Computed values

| Compound | Symmetry | System | Method | Remark | Result | experiment |
|---|---|---|---|---|---|---|
| RuAlCl6 | R-3m, #166 | - | r²SCAN+rVV10 | not the ground state | lattice constant a 11.89 angstrom; c lattice constant 5.911 angstrom; mass per unit volume 2.344 g/cc; avg. NN distance r_NN 2.332 angstrom; smallest first-neighbour distance of chlorine 2.327 angstrom; longest Cl–X distance (X = first-shell neighbor) 2.360 angstrom | - |
| TiMo2TaSi4 | Pmm2 | -1.5% uniaxial strain along [010] | r²SCAN | - | lattice constant a 3.138 angstrom; lattice parameter b 7.846 angstrom; c lattice constant 4.808 angstrom; mass per unit volume 7.479 g/cc; avg. NN distance r_NN 2.579 angstrom; smallest first-neighbour distance of silicon 2.554 angstrom | - |
| InGaZnO4 | R3m, #160 | - | r²SCAN | - | lattice constant a 3.319 angstrom; c lattice constant 25.81 angstrom; mass per unit volume 6.351 g/cc; avg. NN distance r_NN 1.986 angstrom; smallest first-neighbour distance of oxygen 1.916 angstrom; longest O–X distance (X = first-shell neighbor) 2.197 angstrom | InGaZnO4 (R-3m): density 6.1 g/cm³ (single crystal, epitaxial film, X-ray reflectivity) |
| HfZrMoRh | P4mm | - | r²SCAN | - | lattice constant a 3.290 angstrom; c lattice constant 6.595 angstrom; mass per unit volume 10.90 g/cc; avg. NN distance r_NN 2.844 angstrom; smallest first-neighbour distance of zirconium 2.850 angstrom; longest Zr–X distance (X = first-shell neighbor) 2.869 angstrom | - |
| ordered BeS0.5Se0.5 | P-4m2, #115 | -1.6% [110] uniaxial strain | r²SCAN | - | lattice constant a 3.531 angstrom; c lattice constant 5.041 angstrom; mass per unit volume 3.411 g/cc; avg. NN distance r_NN 2.150 angstrom; smallest first-neighbour distance of beryllium 2.131 angstrom; longest Be–X distance (X = first-shell neighbor) 2.209 angstrom | - |
| LaNi4Ge | Cmmm, #65 | - | r²SCAN | - | lattice constant a 5.171 angstrom; lattice parameter b 8.410 angstrom; c lattice constant 4.014 angstrom; mass per unit volume 8.492 g/cc; avg. NN distance r_NN 2.513 angstrom; mean La–neighbor distance (18 nearest neighbors) 3.106 angstrom | - |
| GaAl2N3 | I4/mmm, #139 | -1.6% (001) biaxial strain | r²SCAN | - | lattice constant a 2.854 angstrom; c lattice constant 12.50 angstrom; mass per unit volume 5.405 g/cc; avg. NN distance r_NN 2.018 angstrom; smallest first-neighbour distance of gallium 2.018 angstrom; longest Ga–X distance (X = first-shell neighbor) 2.120 angstrom | - |
| CsYIn2Br6 | R3, #146 | - | GGA-PBEsol | - | lattice constant a 8.057 angstrom; c lattice constant 21.02 angstrom; mass per unit volume 3.924 g/cc; avg. NN distance r_NN 2.936 angstrom; mean Br NN distance 2.789 angstrom | - |
| KCdSbBrCl5 | P1, #1 | - | GGA-PBEsol | - | lattice constant a 6.824 angstrom; lattice parameter b 6.878 angstrom; c lattice constant 6.904 angstrom; mass per unit volume 3.131 g/cc; avg. NN distance r_NN 2.696 angstrom | - |
| YTeBr | Pmmn | +1% biaxial strain in the (001) plane | HSE06+D3 | - | lattice constant a 4.264 angstrom; lattice parameter b 6.139 angstrom; c lattice constant 8.227 angstrom; mass per unit volume 4.571 g/cc; avg. NN distance r_NN 2.901 angstrom; smallest first-neighbour distance of yttrium 2.814 angstrom | - |
| Ga4AlN2As3 | R3m, #160 | - | r²SCAN | - | lattice constant a 3.671 angstrom; c lattice constant 45.49 angstrom; mass per unit volume 5.244 g/cc; avg. NN distance r_NN 2.168 angstrom | - |
| PtNO2F6 | Cmmm, #65 | under an applied pressure of 3 GPa | r²SCAN+D3(BJ) | doubtful: two programs disagree under rVV10 | lattice constant a 6.305 angstrom; volume change -9.031 % | - |
| PtAs2 | Pa-3, #205 | - | r²SCAN | - | lattice constant a 6.009 angstrom; mass per unit volume 10.56 g/cc; avg. NN distance r_NN 2.447 angstrom | a = 5.96 Å (C2), density 10.6 g/cm³ (sperrylite, printed as specific gravity) |
| RhIn2 | Cmc21, #36 | +3% [001] uniaxial strain | r²SCAN | - | lattice constant a 3.029 angstrom; lattice parameter b 12.83 angstrom; c lattice constant 6.859 angstrom; mass per unit volume 8.289 g/cc; avg. NN distance r_NN 2.681 angstrom; smallest first-neighbour distance of indium 2.668 angstrom | - |
| POFCl2 | P21/c, #14 | - | r²SCAN+D3(BJ) | - | lattice constant a 9.315 angstrom; lattice parameter b 5.540 angstrom; c lattice constant 9.055 angstrom; mass per unit volume 2.155 g/cc; avg. NN distance r_NN 1.682 angstrom; conventional-cell β 115.5 deg | - |
| clinosafflorite (CoAs2) | - | -0.5% [010] uniaxial strain | r²SCAN | - | lattice constant a 5.891 angstrom; lattice parameter b 5.817 angstrom; c lattice constant 5.943 angstrom; mass per unit volume 7.563 g/cc; avg. NN distance r_NN 2.323 angstrom; smallest first-neighbour distance of cobalt 2.299 angstrom | CoAs2 (P21/c): a = 5.911, b = 5.868, c = 5.959 Å (powder, on the paper's own axes); unstrained CoAs2 (P21/c): density 7.4 g/cm³ |
| GaAl2P2Sb | I-4m2, #119 | +3% (001) biaxial strain | r²SCAN | - | lattice constant a 4.147 angstrom; c lattice constant 16.65 angstrom; mass per unit volume 3.564 g/cc; avg. NN distance r_NN 2.464 angstrom; smallest first-neighbour distance of phosphorus 2.431 angstrom; longest P–X distance (X = first-shell neighbor) 2.440 angstrom | - |
| TaNb2Cr2Mo | Cmmm, #65 | - | r²SCAN | - | lattice constant a 3.170 angstrom; lattice parameter b 4.560 angstrom; c lattice constant 12.80 angstrom; mass per unit volume 10.17 g/cc; avg. NN distance r_NN 2.624 angstrom; smallest first-neighbour distance of tantalum 2.600 angstrom | - |
| ordered CdS0.2Te0.8 | R3m, #160 | - | HSE06 | - | lattice constant a 4.546 angstrom; c lattice constant 55.73 angstrom; mass per unit volume 5.515 g/cc; avg. NN distance r_NN 2.750 angstrom; smallest first-neighbour distance of cadmium 2.548 angstrom; longest Cd–X distance (X = first-shell neighbor) 2.838 angstrom | - |
| MgBePH | P3m1, #156 | - | r²SCAN | - | lattice constant a 3.575 angstrom; c lattice constant 4.375 angstrom; mass per unit volume 2.239 g/cc; avg. NN distance r_NN 1.807 angstrom | - |
| SrCuGe | P63/mmc, #194 | - | r²SCAN | - | lattice constant a 4.165 angstrom; c lattice constant 9.340 angstrom; mass per unit volume 5.296 g/cc; avg. NN distance r_NN 2.721 angstrom; smallest first-neighbour distance of germanium 2.405 angstrom; longest Ge–X distance (X = first-shell neighbor) 2.405 angstrom | - |
| Si3C | R-3m, #166 | - | GGA-PBEsol | - | lattice constant a 3.360 angstrom; c lattice constant 35.46 angstrom; mass per unit volume 2.767 g/cc; avg. NN distance r_NN 2.018 angstrom | - |
| AuInTe2 | P1, #1 | +1.6% (001) biaxial strain | r²SCAN | - | lattice constant a 4.773 angstrom; lattice parameter b 7.551 angstrom; c lattice constant 7.513 angstrom; mass per unit volume 7.086 g/cc; avg. NN distance r_NN 2.694 angstrom; smallest first-neighbour distance of indium 2.827 angstrom | - |
| AgCu2PS4 | I-42m, #121 | - | r²SCAN | - | lattice constant a 5.503 angstrom; c lattice constant 9.731 angstrom; mass per unit volume 4.442 g/cc; avg. NN distance r_NN 2.192 angstrom | - |
| In3Ga2P2Sb3 | R3m | -1% uniaxial strain along [0001] | r²SCAN | - | lattice constant a 4.342 angstrom; c lattice constant 52.87 angstrom; mass per unit volume 5.259 g/cc; avg. NN distance r_NN 2.604 angstrom; smallest first-neighbour distance of antimony 2.626 angstrom; longest Sb–X distance (X = first-shell neighbor) 2.806 angstrom | - |
| Ga3AlAsSb3 | P3m1, #156 | -1% [11-20] uniaxial strain | r²SCAN | - | lattice constant a 4.253 angstrom; c lattice constant 14.06 angstrom; mass per unit volume 5.136 g/cc; avg. NN distance r_NN 2.576 angstrom; smallest first-neighbour distance of arsenic 2.473 angstrom; longest As–X distance (X = first-shell neighbor) 2.569 angstrom | - |
| K2CdTe2 | Ibam | - | r²SCAN | - | lattice constant a 7.496 angstrom; lattice parameter b 14.28 angstrom; c lattice constant 7.199 angstrom; mass per unit volume 3.842 g/cc; avg. NN distance r_NN 3.136 angstrom | - |
| Cu2CdSiS2Te2 | Fmm2, #42 | under an applied pressure of 2 GPa | r²SCAN | - | lattice constant a 8.119 angstrom; lattice parameter b 8.191 angstrom; c lattice constant 10.88 angstrom; mass per unit volume 5.387 g/cc; avg. NN distance r_NN 2.336 angstrom; average Si-site bond length (4 nearest neighbors) 2.326 angstrom | - |
| Ba3Ca3Bi2SbH3 | R32, #155 | under an applied pressure of 2 GPa | HSE06 | - | lattice constant a 8.945 angstrom; c lattice constant 14.34 angstrom; mass per unit volume 5.390 g/cc; avg. NN distance r_NN 2.679 angstrom; smallest first-neighbour distance of antimony 2.959 angstrom; longest Sb–X distance (X = first-shell neighbor) 2.959 angstrom | - |
| PbSn5Te6 | C2/m, #12 | - | r²SCAN | - | lattice constant a 7.840 angstrom; lattice parameter b 13.57 angstrom; c lattice constant 7.841 angstrom; mass per unit volume 6.612 g/cc; avg. NN distance r_NN 3.176 angstrom; conventional-cell β 109.4 deg | - |
| GeTiO4 | Cc, #9 | +1% (100) biaxial strain | r²SCAN | doubtful | lattice constant a 5.599 angstrom; lattice parameter b 9.576 angstrom; c lattice constant 9.228 angstrom | - |
| AgAl3 | Pmmn, #59 | - | r²SCAN | - | lattice constant a 2.894 angstrom; lattice parameter b 3.997 angstrom; c lattice constant 11.19 angstrom; mass per unit volume 4.845 g/cc; avg. NN distance r_NN 2.768 angstrom | - |